Simulation summary

Crystal; Space group; Functional; Atomic volume [Å^3/atom]; lab value
Hf2B2N; #166; r²SCAN; 10.6; -
lithium magnesium germanate; #31; r²SCAN; 10.7; -
LiCaAg2; Fm-3m; r²SCAN; 21.3; -
MgSc3S4; #221; r²SCAN; 17.7; -
monoclinic tungsten(IV) oxide; -; HSE06; 11.0; volume = 11.09 Å³/atom (diffraction)
NaHoS2; #166; r2SCAN+rVV10; 21.9; volume = 22.39 Å³/atom (293 K, diffraction)
ZnAlReN4; I-4; HSE06; 13.3; -
ScVO3; Pnma; HSE06; 10.3; -
BiSn2O6; #136; r²SCAN; 13.1; -
HfMoC2; R-3m; r²SCAN; 11.3; -
Pd4Au3Pb; P4/mmm; r²SCAN; 16.9; -
CdSe2; #61; HSEsol; 24.2; -
nickel metasilicate; #15; r2SCAN+U; 10.7; -
InTi3N2; #194; r²SCAN; 12.7; -
Cu2ZnNiO4; #12; r2SCAN+U; 9.8; -
Mg3Sn6As8; #212; r2SCAN+rVV10; 27.5; -